Formula; Space group; Case; Functional; Remark; Result; measured
chromium cobalt silicide CrCoSi; P63/mmc, No. 194; -; LAK; doubtful: it includes the strain energy of another functional's geometry; formation energy -0.02 eV/atom; -
MoWSiGe3; Amm2, No. 38; superlattice period 1 + 1; r2SCAN-L; -; formation energy 0.01 eV/atom; -
strontium tin oxide Sr6Sn2O; P-3m1, No. 164; -; MACE-MPA-0 (machine-learned potential); -; formation energy -1.00 eV/atom; -
intermetallic Mg2Pt2AlGa; P-3m1, No. 164; superlattice period 2 + 2; PET-OMat-S (machine-learned potential); -; "shear modulus (Hill average) 40.84 GPa; Young's modulus (Hill average) 108.2 GPa; Poisson's ratio (Hill average) 0.325; longitudinal speed of sound in a polycrystal 4.188 km/s; transverse speed of sound in a polycrystal 2.133 km/s; elastic Debye temperature 279.5 K"; -
Ge2SnPbC2; Pmm2, No. 25; superlattice period 2 + 2; HSE; -; calculated band gap 0.00 eV; -
AlGaSSe2; Imm2, No. 44; superlattice period 1 + 1; r²SCAN; -; "hole mass (harmonic mean over directions) 0.453 m_e; median energy of the optical transitions 6.368 eV"; -
intermetallic TaRuCoPt; Pmmm, No. 47; -; MACE-MPA-0 (machine-learned potential); -; volume 14.3 Å³/atom; -
cesium copper silver iodide Cs3CuAgI; P4/mmm, No. 123; superlattice period 1 + 1; MACE-MPA-0 (machine-learned potential); -; "shear modulus (Hill average) 4.25 GPa; Young's modulus (Hill average) 11.01 GPa; elastic constant C11 20.89 GPa; elastic constant C12 4.26 GPa; elastic constant C13 3.54 GPa; elastic constant C33 16.91 GPa"; -
delafossite CuAlO2; R-3m, No. 166; -; HSE; -; mean electron effective mass 0.68 m_e; -
β-Ti3Au; Pm-3n, No. 223; -; GGA-PBEsol; -; volume 16.0 Å³/atom; volume 16.54 Å³/atom (diffraction)
intermetallic OsRuAl4; P21/c, No. 14; superlattice period 2 + 2; r²SCAN; -; formation energy -0.59 eV/atom; -
magnesium zinc sulfide Mg3ZnS4; P-43m, No. 215; -; GGA-PBEsol; -; volume 21.7 Å³/atom; -
magnesium yttrium carbide MgY3C; Pm-3m, No. 221; -; HSE; -; calculated band gap 0.00 eV; -
Ag2BrI; -; 2D form, bilayer, 180° twist, I on top of Br; HSE06@PBE; -; calculated band gap 2.27 eV; -
intermetallic Ba4Sr6PdPt; Pmmm, No. 47; superlattice period 1 + 1; GGA-PBEsol; -; formation energy -0.25 eV/atom; -
intermetallic Nb2CrRh; P4/mmm, No. 123; -; r²SCAN; -; "lattice constant a 3.110 Å; lattice constant c 6.311 Å; density 9.270 g/cm³; mean distance to the nearest neighbour 2.678 Å; mean distance from Rh to its 14 nearest neighbours 2.921 Å"; -